Computed values

Calculations on MoWS₂Te₂ [P6̄m2] (ε_biax = -0.8% in the (0001) plane) with r2SCAN+rVV10 yield an energy relative to the unstrained cell of 1.694 meV/atom and a mean in-plane stress, positive in tension of -1.683 GPa.
With DFT-r2SCAN, we obtain for AlB2P2As [P3m1] a computed band gap of 0.0 eV.
With DFT-PBE, we obtain for AlBaGe [P6̄m2] (ε_biax = +1.5% in the (0001) plane) (remark: without LO-TO splitting) a top optical phonon of 307 cm-1.
Calculations on ordered Sn₀.₅Ge₀.₅F₄ [C2/m] with PBE0 yield a computed smallest direct gap of 6.525 eV.
Calculations on Sr3ZrTi2O9 [P-3m1] (+1.5% shear strain between [11-20] and [0001]) with rigid-ion Morse (force field) yield an energy relative to the unstrained cell of 0.792 meV/atom and a shear stress of 1.321 GPa.
Calculations on ordered Sn₀.₅Ge₀.₅ [F4̄3m] with DFT-PBE (remark: doubtful) yield a density of states within about 0.2 eV of the Fermi level of 0.058 states/eV per atom and an energy relative to the I-4m2 structure of -139.7 meV/atom.
With PET-OMAD-S (machine-learned potential), we obtain for Ag₄NaSb₂ [R3̄m] a lowest optical phonon at the zone centre (negative if imaginary) of 39.27 cm⁻¹.
Calculations on In₄P₂AsSb [P4̄m2] (4 GPa) with DFT-PBEsol yield a lowest optical phonon at the zone centre (negative if imaginary) of 33.91 cm⁻¹.
Calculations on WOSe [P6̄m2] (-3% axial strain in the [0001] direction) with rev-vdW-DF2 (remark: without LO-TO splitting) yield a top optical phonon of 672 cm-1.
Calculations on sinoite (Si₂N₂O) (+2% strain along the [001] axis, no transverse cell relaxation) with DFT-PBEsol yield a static permittivity of 6. In experiments on unstrained Si2N2O (orthorhombic, Cmc21), the static permittivity is 6.1 (ceramic, sintered with Li2O additive).
With DFT-PBEsol, we obtain for GeSiO4 [P2] (remark: without LO-TO splitting) a top optical phonon of 1090 cm-1.
With LDA (VWN), we obtain for Sn₄CuAu₃ [P2/m] a computed band gap of 0.0 eV.
With DFT (LDA), we obtain for PtReSb [F4̄3m] (remark: doubtful; without LO-TO splitting) a top optical phonon of 167 cm-1.
With DFT-PBE, we obtain for Zn₃BeO₄ [P3m1] a computed smallest direct gap of 1.420 eV.
With SevenNet-l3i5 (machine-learned potential), we obtain for Cd₃Au₂Ni₃ [Pmmm] a volume of 16 Å³/atom.
With AM05, we obtain for NiSe [F-43m] a volume of 19 Å³/atom. When NiSe (P63/mmc) is measured, the volume is 15.55 Å³/atom (diffraction).